{"compound": "D019 YAl3", "space_group": "P63/mmc", "method": "DFT (PBE)", "calculated band gap [eV]": 0.00}
{"compound": "cubic KZnF3", "system": "uniaxial ε_[001] = +2%, ε_⊥ = 0", "method": "PBE+D3", "calculated band gap [eV]": 3.60}
{"compound": "orthorhombic ordered Ba0.5Ca0.5TiO3", "space_group": "Amm2", "system": "(001)-plane biaxial strain: -1%", "method": "DFT (PBE)", "calculated band gap [eV]": 2.27}
{"compound": "tetragonal WSiO4", "space_group": "P-421m", "method": "DFT-LDA", "remark": "doubtful: the gap is so narrow that the bands may be crossed or inverted", "calculated band gap [eV]": 0.02}
{"compound": "cubic Li3Sb", "system": "in the Li3Bi lattice", "method": "SCAN", "calculated band gap [eV]": 1.03, "observed": "unstrained Li3Sb (β, Fm-3m): band gap 1.25 eV"}
{"compound": "trigonal Tl2MnCoBr6 (thallium manganese cobalt bromide)", "space_group": "P-3m1", "system": "+2.25% (0001) biaxial strain, out-of-plane dimension fixed", "method": "DFT (PBE)", "calculated band gap [eV]": 0.00}
{"compound": "Ta2Mo2Co11Ni", "space_group": "Amm2", "system": "-2.25% biaxial strain in the (001) plane", "method": "DFT (PBEsol)", "calculated band gap [eV]": 0.00}
{"compound": "orthorhombic ordered Na0.5Li0.5MgF3", "space_group": "Amm2", "method": "optB88-vdW", "calculated band gap [eV]": 6.83}
{"compound": "orthorhombic Pb2SbVO6", "space_group": "Amm2", "system": "[010] axis strained uniaxially by +2%", "method": "DFT (PBEsol)", "calculated band gap [eV]": 0.00}
{"compound": "Mo2SeTe3", "system": "sheet, +0.5% uniaxial strain along a shortest lattice vector", "method": "DFT (PBE)", "calculated band gap [eV]": 1.13}
{"compound": "orthorhombic ordered Ga0.5Al0.5Sb0.25P0.25As0.5", "space_group": "Aem2", "method": "WC", "calculated band gap [eV]": 0.64}
{"compound": "orthorhombic ScInGaN3 (scandium indium gallium nitride)", "space_group": "Imm2", "method": "B3LYP", "calculated band gap [eV]": 2.66}
{"compound": "trigonal ordered Mg0.5Cd0.5S0.5Se0.5", "space_group": "P3m1", "system": "uniaxial ε_[11-20] = +3.6%, ε_⊥ = 0", "method": "PBEsol+D3(BJ)", "calculated band gap [eV]": 1.45}
{"compound": "hexagonal TaMo2C3 (tantalum molybdenum carbide)", "space_group": "P-6m2", "method": "DFT (PBEsol)", "calculated band gap [eV]": 0.00}
{"compound": "tetragonal YNbO4 (yttrium niobium oxide)", "space_group": "P-4m2", "system": "under 4 GPa pressure", "method": "DFT (PBE)", "calculated band gap [eV]": 1.72, "observed": "YNbO4 (C2/c) at ambient pressure: optical gap 4.3 eV (luminescence excitation spectrum)"}
{"compound": "orthorhombic CsBaBr3 (cesium barium bromide)", "space_group": "Pnma", "system": "in the CsPbBr3 lattice", "method": "HSE06@PBE", "calculated band gap [eV]": 5.47}
{"compound": "MnCrC2", "space_group": "Amm2", "method": "DFT (PBE)", "calculated band gap [eV]": 0.00}
{"compound": "SnPtS3Se", "space_group": "P3m1", "system": "-2.4% biaxial strain in the (0001) plane", "method": "GW (G0W0 from PBE)", "calculated band gap [eV]": 1.12}
{"compound": "InS (indium sulfide)", "system": "ultrathin sheet, -0.75% in-plane biaxial strain", "method": "PBE0@PBE", "calculated band gap [eV]": 3.60}
{"compound": "hexagonal WSSe", "space_group": "P-6m2", "system": "ordered P-6m2 structure with 5% unlike-atom pairs", "method": "HSE06 hybrid DFT", "calculated band gap [eV]": 1.07, "observed": "WSSe (P3m1): optical gap 1.84 eV (film, 1 layer, photoluminescence band centre)"}
{"compound": "trigonal TaReSe3Te", "space_group": "P3m1", "system": "under 6 GPa pressure", "method": "SCAN", "calculated band gap [eV]": 0.00}
{"compound": "rhombohedral MoSn2S6 (molybdenum tin sulfide)", "space_group": "R-3", "system": "uniaxial ε_[0001] = -1.5%, ε_⊥ = 0", "method": "PBE+rVV10L", "calculated band gap [eV]": 0.00}
{"compound": "monoclinic K2Hg3Si2S8", "space_group": "C2", "method": "r2SCAN+D3(BJ)", "calculated band gap [eV]": 1.83}
{"compound": "hexagonal ordered W0.5Mo0.5STe", "space_group": "P-6m2", "system": "under 2 GPa pressure", "method": "HSE06 hybrid DFT", "remark": "doubtful: the step to a band edge, which was taken from another method's bands, may not hold here", "calculated band gap [eV]": 0.24}
{"compound": "2H-SiC", "space_group": "P63mc", "system": "at 5 GPa", "method": "GW (G0W0 from PBE)", "calculated band gap [eV]": 3.14, "observed": "SiC (2H, P63mc) at ambient pressure: band gap 3.33 eV (indirect, exciton gap)"}
{"compound": "MnNiP2S6", "space_group": "C2", "method": "rSCAN", "calculated band gap [eV]": 0.95}
{"compound": "trigonal AgLiCu2Te2 (silver lithium copper telluride)", "space_group": "P-3m1", "method": "LAK", "remark": "doubtful: the gap is so narrow that the bands may be crossed or inverted", "calculated band gap [eV]": 0.11}
{"compound": "tetragonal WSiC2", "space_group": "I-42d", "system": "+2% (001) biaxial strain, out-of-plane dimension fixed", "method": "DFT (PBEsol)", "calculated band gap [eV]": 0.00}
{"compound": "Cu3Au-type TiPt3", "system": "+2.4% (001) biaxial strain, out-of-plane dimension fixed", "method": "DFT-LDA", "calculated band gap [eV]": 0.00}
{"compound": "tetragonal intermetallic TiFeCoPt", "space_group": "P4mm", "method": "DFT (PBE)", "calculated band gap [eV]": 0.00}
{"compound": "rhombohedral TiVCN", "space_group": "R3m", "system": "in the TiNbCN lattice", "method": "LAK", "calculated band gap [eV]": 0.00}
{"compound": "ZrHfO4", "space_group": "Pmmn", "system": "on the lattice of ZrTiO4", "method": "DFT (PBE)", "calculated band gap [eV]": 4.36}